DFT results

r2SCAN+D3(BJ) gives As2Te (space group No. 129) a density of states N(E) averaged over approximately EF ± 0.2 eV of 0.287 states/eV per atom.

LDA predicts that hafnium silicon telluride (HfSiTe) (space group No. 129) has a density of states N(E) averaged over approximately EF ± 0.2 eV of 0.174 states/eV per atom.

r2SCAN predicts that Ca2Hg3Sn (space group No. 166) (remark: doubtful: the k-mesh, or the interpolation on it, may be too coarse) has a density of states N(E) averaged over approximately EF ± 0.2 eV of 0.432 states/eV per atom.

r2SCAN gives zinc-blende NbN (space group F-43m) a density of states N(E) averaged over approximately EF ± 0.2 eV of 0.701 states/eV per atom, an average Fermi velocity of 3.806 10⁵ m/s and a total energy with respect to the P63/mmc structure (form 1) of 229.9 meV per atom.

r2SCAN+rVV10 predicts that titanium nitride (TiN) (space group No. 139) has a density of states N(E) averaged over approximately EF ± 0.2 eV of 0.409 states/eV per atom, an average Fermi velocity of 4.866 10⁵ m/s, a spin polarisation in the vicinity of the Fermi level of -16.80 % and a largest on-site spin moment of 0.221 μB.

r2SCAN+rVV10 gives tantalum (Ta) (space group No. 225) a density of states N(E) averaged over approximately EF ± 0.2 eV of 1.095 states/eV per atom and an average Fermi velocity of 5.899 10⁵ m/s.

PBE gives CrNbS4 (space group P-6m2) (+2.4% biaxial strain in the (0001) plane) (remark: doubtful) a density of states N(E) averaged over approximately EF ± 0.2 eV of 0.612 states/eV per atom.

r2SCAN predicts that LiZn (space group No. 221) has a density of states N(E) averaged over approximately EF ± 0.2 eV of 0.282 states/eV per atom and an average Fermi velocity of 11.50 10⁵ m/s.

r2SCAN predicts that ZrTiGeSi3 (space group No. 5) (-2% biaxial strain in the (001) plane) has a density of states N(E) averaged over approximately EF ± 0.2 eV of 0.333 states/eV per atom.

PBE gives TaWMoP3 (space group P3m1) a density of states N(E) averaged over approximately EF ± 0.2 eV of 0.456 states/eV per atom.

r2SCAN predicts that rock-salt VN (space group Fm-3m) has a density of states N(E) averaged over approximately EF ± 0.2 eV of 0.813 states/eV per atom, an average Fermi velocity of 4.333 10⁵ m/s, a C12 of 178.0 GPa and a C44 of 143.5 GPa. Measurements on VN (Fm-3m) find a C12 of 135 GPa (film, line-focus acoustic microscopy). Measurements on VN (cubic, Fm-3m) find a C44 of 138 GPa (epitaxial single-crystal film on MgO(001), 1.2 um thick, SAW velocity directional variation).

rev-vdW-DF2 predicts that CdZnSSe (space group Amm2) has a density of states N(E) averaged over approximately EF ± 0.2 eV of 0.219 states/eV per atom and an average Fermi velocity of 3.977 10⁵ m/s.

PBEsol gives SbVCl4I4 (space group No. 47) a density of states N(E) averaged over approximately EF ± 0.2 eV of 0.407 states/eV per atom, a spin polarisation in the vicinity of the Fermi level of 37.22 % and a largest on-site spin moment of 1.256 μB.

LAK predicts that VTaO4 (space group No. 119) has a density of states N(E) averaged over approximately EF ± 0.2 eV of 0.059 states/eV per atom, a spin polarisation in the vicinity of the Fermi level of 99.70 % and a largest on-site spin moment of 1.885 μB.

r2SCAN gives MnFeCoNi (space group No. 99) a density of states N(E) averaged over approximately EF ± 0.2 eV of 0.717 states/eV per atom, an average Fermi velocity of 3.541 10⁵ m/s, a spin polarisation in the vicinity of the Fermi level of -57.68 % and a largest on-site spin moment of 3.324 μB.

SCAN gives LuCo2GeSi (space group I4mm) (on the lattice of LaCo2GeSi) a density of states N(E) averaged over approximately EF ± 0.2 eV of 0.495 states/eV per atom.

PBEsol gives Cu (space group Fm-3m) (at 10 GPa) a density of states N(E) averaged over approximately EF ± 0.2 eV of 0.286 states/eV per atom, an average Fermi velocity of 11.14 10⁵ m/s and a temperature of fusion (T_fus) of 1749 K. Measurements on Cu (Fm-3m) at ambient pressure find a melting point of 1083 °C (annealed).

PBEsol gives ZrVSi (space group P4/nmm) a density of states N(E) averaged over approximately EF ± 0.2 eV of 0.501 states/eV per atom.

LDA predicts that ordered In0.5Ga0.5 (space group No. 39) (+2.4% uniaxial strain along [001]) has a density of states N(E) averaged over approximately EF ± 0.2 eV of 0.211 states/eV per atom, an E(ε) − E(0) of 2.451 meV per atom and a σ (uniaxial, tension positive) of 1.495 GPa.

PBEsol predicts that TiVCN (space group No. 123) (+1% uniaxial strain along [001]) has a density of states N(E) averaged over approximately EF ± 0.2 eV of 0.534 states/eV per atom, an average Fermi velocity of 4.872 10⁵ m/s and a σ (uniaxial, tension positive) of 6.533 GPa.

PBEsol predicts that Co6Pd (space group No. 12) has a density of states N(E) averaged over approximately EF ± 0.2 eV of 1.053 states/eV per atom, a spin polarisation in the vicinity of the Fermi level of -73.72 % and a largest on-site spin moment of 1.698 μB.

LDA gives C15 HfV2 (space group No. 227) (-1% biaxial strain in the (001) plane) a density of states N(E) averaged over approximately EF ± 0.2 eV of 2.028 states/eV per atom.

vdW-DF-cx predicts that TaWSSe3 (space group P3m1) (-3% uniaxial strain along [11-20]) has a density of states N(E) averaged over approximately EF ± 0.2 eV of 0.439 states/eV per atom.

r2SCAN+rVV10 gives HfW2CN2 (space group P3m1) a density of states N(E) averaged over approximately EF ± 0.2 eV of 0.416 states/eV per atom.